Simulation summary

* TiRh2 (space group Pnma, #62): r2SCAN calculated VBM–CBM gap 0.00 eV
* Pb3O5 (space group Cmce, #64): HSE06 calculated VBM–CBM gap 1.93 eV
* HgGaSbTe (space group R3m, #160): HSE06 calculated VBM–CBM gap 0.22 eV
* TbAs3Te6 (space group P21/m): HSE06 (remark: 4f levels left out) calculated VBM–CBM gap 0.46 eV
* KLaGeS4 (space group P2_1, #4): HSE06 calculated VBM–CBM gap 3.45 eV; vs experiment: band gap 3.4 eV (monoclinic)
* TbWB4 (space group Pbam, #55): HSE06 (remark: 4f levels left out) calculated VBM–CBM gap 0.37 eV
* CdGe2O5 (space group P-1, #2): HSE06 calculated VBM–CBM gap 3.61 eV
* Sr14Nb6O29 (space group P1, #1), no spin: HSE06 calculated VBM–CBM gap 5.21 eV
* Cu2GaBSe4 (space group I-4, #82): HSEsol calculated VBM–CBM gap 2.20 eV
* SrCaHf2O6 (space group Imm2, #44): an optimally tuned hybrid with spin-orbit coupling calculated VBM–CBM gap 6.50 eV
* Rb3Pd4F12 (space group Im-3m, #229): HSE06 calculated VBM–CBM gap 0.00 eV
* K2LiAlP2 (space group Ibam, #72): HSE06 calculated VBM–CBM gap 2.64 eV
* Nb5B6 (space group Cmmm, #65): r2SCAN calculated VBM–CBM gap 0.00 eV
* AgZnInTe3 (space group C2221): HSE06 calculated VBM–CBM gap 1.21 eV
* YSeF (space group P63/mmc): r2SCAN calculated VBM–CBM gap 2.24 eV
* AgAsO3 (space group R-3): DD-r2SCANH with spin-orbit coupling calculated VBM–CBM gap 2.97 eV
* La15LuSi24O72 (space group P1): HSE06 calculated VBM–CBM gap 6.12 eV
* CdZn3S4 (space group P-43m): HSE06 calculated VBM–CBM gap 2.94 eV; vs experiment: Cd0.25Zn0.75S (alloy, P63mc): band gap 3.2 eV (film, optical absorption)
* HfRhSn (space group P-62m, #189): r2SCAN calculated VBM–CBM gap 0.00 eV
* La2TiO5 (space group Pnma, #62): HSE06 calculated VBM–CBM gap 5.20 eV
* Ba2ZnTeO6 (space group R-3m, #166): r2SCAN calculated VBM–CBM gap 2.80 eV; vs experiment: band gap 3.52 eV (12-layer polytype, powder, UV-visible absorption)
* Hf2(CN2)N2 (space group P-3m1, #164): HSE06 calculated VBM–CBM gap 3.56 eV
* wurtzite-stannite Cu2ZnGeS4 (space group Pmn2_1, #31): DD-r2SCANH with spin-orbit coupling calculated VBM–CBM gap 1.78 eV; vs experiment: band gap 2.04 eV (orthorhombic)
* Mg3ZnTe4 (space group P-43m): QSGW calculated VBM–CBM gap 3.89 eV